Computed values

At the PET-OMat-S (machine-learned potential) level, rock-salt LuN shows a volume of 13.4 Å³ per atom. In experiments on it, the volume is 13.53 Å³/atom (diffraction).
At the GGA-PBE level, Hf2CoNi2Si4 [Imm2] shows a volume of 15.6 Å³ per atom.
At the PET-OMat-S (machine-learned potential) level, Au2AlSn [P-6m2, No. 187] (uniaxial strain ε = -2.25% along [0001]) shows a volume of 21.2 Å³ per atom.
According to GGA-PBE, Na2ZnSiO4 [Pc, No. 7] (biaxially strained by +2.4% in the (001) plane) has a volume of 13.3 Å³ per atom. When unstrained Na2ZnSiO4 (Pc) is measured, the volume is 12.51 Å³/atom (diffraction).
According to GGA-PBE, Sm2Fe15Ga2 [R-3m] has a volume of 13.6 Å³ per atom.
At the optB88-vdW level, 1T-HfSe2 [P-3m1, No. 164] (biaxially strained by -3% in the (0001) plane) shows a volume of 24.3 Å³ per atom.
According to GGA-PBE, CuIn4 [C2/m, No. 12] (at 3 gigapascals) has a volume of 22.6 Å³ per atom.
At the GGA-PBE level, InSn [Cmme, No. 67] (at 1 gigapascals) shows a volume of 27.3 Å³ per atom.
At the GFN1-xTB (tight binding) level, SnSi5 [P3m1] shows a volume of 23.4 Å³ per atom.
According to GFN1-xTB (tight binding), Sn4GeSi3 [R3m, No. 160] (biaxially strained by +1% in the (0001) plane) has a volume of 28.2 Å³ per atom.
At the MS2 level, HfC [P63mc] shows a volume of 14.2 Å³ per atom.
At the PET-MAD-S 1.6 (machine-learned potential) level, Fe2S3 [R-3c, No. 167] (uniaxial strain ε = +3% along [0001]) shows a volume of 13.7 Å³ per atom.
At the GGA-PBEsol level, fcc Al shows a volume of 16.1 Å³ per atom. In experiments on it, the volume is 16.60 Å³/atom (diffraction).
At the GGA-PBEsol level, ZrBeSi [P63/mmc, No. 194] shows a volume of 14.3 Å³ per atom.
At the GFN1-xTB (tight binding) level, hexagonal BN (at 6 gigapascals) shows a volume of 7.7 Å³ per atom. In the lab, BN (P63/mmc) at ambient pressure shows a volume of 9.04 Å³/atom (diffraction).
According to PET-MAD-S 1.6 (machine-learned potential), Li3Bi [P63/mmc, No. 194] has a volume of 20.1 Å³ per atom.
At the GGA-PBE level, SiO2 [Pna21, No. 33] (biaxially strained by +3% in the (001) plane) shows a volume of 16.4 Å³ per atom. Experiment gives unstrained SiO2 (P3221) a volume of 12.57 Å³/atom (diffraction).
At the DFT-LDA level, Pb2Sn2S3Se [Cm, No. 8] shows a volume of 25.1 Å³ per atom.
At the r2SCAN meta-GGA level, ZrCuSiAs [P4/nmm, No. 129] shows a volume of 16.2 Å³ per atom.
At the GGA-PBEsol level, SrAl2NbO6 [R32, No. 155] shows a volume of 10.1 Å³ per atom.
According to GGA-PBE, InBiS2 [P-6m2, No. 187] has a volume of 30.5 Å³ per atom.
According to GGA-PBEsol, SnSi3 [R3, No. 146] has a volume of 23.1 Å³ per atom.
At the rVV10 level, AlBNP [P-6m2, No. 187] shows a volume of 16.2 Å³ per atom.
According to PBE+D3(BJ), Hf4ZrSe10 [P-3m1] (+1.2% biaxial strain in the (0001) plane) has a volume of 24.7 Å³ per atom.